Calculated properties

Q: What does DFT (r2SCAN) give for PbTi2GeO6 (Fm-3m) (under 8 GPa)?
A: The lattice parameter along the a axis is 7.703 Å, the D_calc is 6.852 g cm⁻³ and the average distance from each atom to its closest neighbor is 2.085 Å.

Task: estimate the DFT (r2SCAN) result for CaZrSO6 (P312).
Answer: VRH shear modulus G 55.04 GPa, isotropic Young's modulus in the Voigt–Reuss–Hill (VRH) scheme 143.1 GPa, c11 281.5 GPa, c12 152.8 GPa and c13 52.32 GPa

Task: estimate the GFN1-xTB (tight binding) result for Pd7Ge (Fm-3m).
Answer: VRH shear modulus G 9.41 GPa, isotropic Young's modulus in the Voigt–Reuss–Hill (VRH) scheme 27.61 GPa, c11 141.2 GPa, c12 135.4 GPa, c44 19.64 GPa and Poisson's ratio from the Hill-averaged bulk and shear moduli 0.467

Task: estimate the DFT-LDA result for MgGa3 (Pm-3m) (remark: doubtful).
Answer: avg. Fermi velocity vF 12.32 10⁵ m/s

Task: estimate the rev-vdW-DF2 result for Zr2VS4Te2 (Cm) (+3% shear strain between [010] and [001]).
Answer: electronic DOS in a window of about ±0.2 eV centered on the Fermi energy 0.493 states/eV per atom, spin polarisation near the Fermi level 72.71 %, maximum spin magnetic moment on a single atom 1.157 Bohr magnetons, strain energy 1.963 meV atom⁻¹ and tangential stress 0.857 GPa

Task: estimate the DFT (PBEsol) result for Ag7Cu (P4/mmm) (-1% biaxial strain in the (110) plane).
Answer: volume per atom 15.9 Å^3/atom

Q: What does DFT (r2SCAN) give for L12 TiPt3?
A: The volume per atom is 15.1 Å^3/atom.
Measurements on it find a volume of 14.80 Å³/atom (diffraction).

Task: estimate the hybrid DFT (HSE06) result for Fe5Co2Ni (R3m) (ε_biax = +1.2% in the (0001) plane).
Answer: calculated Eg 0.00 eV

Task: estimate the HSE06+BSE result for La2MoO6 (I-42m) (under 6 GPa) (remark: doubtful).
Answer: binding energy of the lowest Q = 0 exciton 1.198 eV

Task: estimate the MACE-MPA-0 (machine-learned potential) result for Sc12AlSn3 (P4/mmm).
Answer: K0 60 GPa

Task: estimate the DFT (r2SCAN) result for ScNbO4 (I4_1/a).
Answer: ΔHf -3.38 eV/atom

Q: What does DFT (r2SCAN) give for Na2Zn2SbAs (P-4m2)?
A: The c11 is 66.03 GPa, the c12 is 39.35 GPa, the c13 is 24.93 GPa, the c33 is 82.15 GPa and the c44 is -13.14 GPa.

Q: What does r2SCAN+D4 give for C11H13ClN2O (P-1) (+1% uniaxial strain along [100]) (remark: doubtful)?
A: The direction-averaged hole mass mh (harmonic mean) is 5.407 mₑ.

Q: What does GW (G₀W₀@HSE06) give for C2H6N10O2 (P-1)?
A: The calculated Eg is 6.42 eV.

Q: What does DFT (r2SCAN) give for RbPbAs (P63mc)?
A: The me* is 0.40 mₑ.

Task: estimate the TASK result for CsBH2F2 (P1).
Answer: calculated Eg 8.35 eV

Q: What does vdW-DF3-opt2 give for NaCdPbSb (F-43m)?
A: The volume per atom is 28.1 Å^3/atom.

Q: What does DFT (PBEsol) give for Ag3Cd (Pm-3m) (on the lattice of Ag3In) (remark: doubtful)?
A: The avg. Fermi velocity vF is 12.71 10⁵ m/s.

Q: What does r2SCAN+D3(BJ) give for NbMo2S4Se2 (P3m1)?
A: The ΔHf is -0.97 eV/atom.

Q: What does DFT (PBEsol) give for ZrTiSn2Se2 (P4mm) (remark: without LO-TO splitting)?
A: The ω_max(Γ) is 266 cm⁻¹.

Q: What does DSH give for ScCl3 (Pmmn) (lattice fixed to that of YCl3)?
A: The calculated minimum direct band gap is 6.362 eV and the optical transition energy (median) is 12.22 eV.

Q: What does hybrid DFT (HSE06) give for wurtz-stannite Cu2ZnGeSe4?
A: The calculated minimum direct band gap is 0.976 eV and the optical transition energy (median) is 5.117 eV.
Experimentally, Cu2ZnGeSe4 (I-4) has a band gap of 1.38 eV (powder, diffuse reflectance).

Task: estimate the DFT (r2SCAN) result for CaCu4As2 (R-3m) (+1.2% shear, axes [11-20] and [1-100]).
Answer: electronic DOS in a window of about ±0.2 eV centered on the Fermi energy 0.183 states/eV per atom, strain energy 0.360 meV atom⁻¹ and tangential stress 0.606 GPa

Q: What does DFT (r2SCAN) give for GaIn4As2Sb3 (I-4m2) (+1% [100] uniaxial strain)?
A: The volume per atom is 31.3 Å^3/atom.

Task: estimate the hybrid DFT (HSE06) result for MgCd2HgS4 (P3m1) (lattice fixed to that of MgCd2HgSe4).
Answer: calculated Eg 1.51 eV

Task: estimate the DFT (r2SCAN) result for Eu2PtCuAl4 (Amm2).
Answer: total magnetic moment per atom 1.78 μB per atom

Q: What does DFT (r2SCAN) give for FeAlPb (I4mm)?
A: The ΔHf is 0.35 eV/atom.

Q: What does DFT (r2SCAN) give for BaCaNb2O6 (P4/mmm)?
A: The electronic DOS in a window of about ±0.2 eV centered on the Fermi energy is 0.254 states/eV per atom.

Q: What does DFT (r2SCAN) give for Cs2PbO2 (P-1)?
A: The direction-averaged hole mass mh (harmonic mean) is 2.252 mₑ.

Task: estimate the DFT (PBEsol) result for LiLu2RuO6 (C2/m).
Answer: D_calc 8.274 g cm⁻³, average distance from each atom to its closest neighbor 1.990 Å, lattice parameter along the a axis 9.514 Å, b-axis lattice constant 5.307 Å, c lattice constant 5.280 Å and lattice parameter β (conventional cell) 123.5 degrees

Task: estimate the DFT (PBEsol) result for TaTiCo3Cu (R3m) (+2.4% uniaxial strain along [0001], other dimensions held).
Answer: electronic DOS in a window of about ±0.2 eV centered on the Fermi energy 1.362 states/eV per atom, strain energy 8.741 meV atom⁻¹ and uniaxial normal stress (compression negative) 8.900 GPa

Q: What does HSEsol give for ilmenite-type ZnTiO3 (R-3)?
A: The calculated minimum direct band gap is 4.789 eV.
Experiment gives it a band gap of 3.06 eV.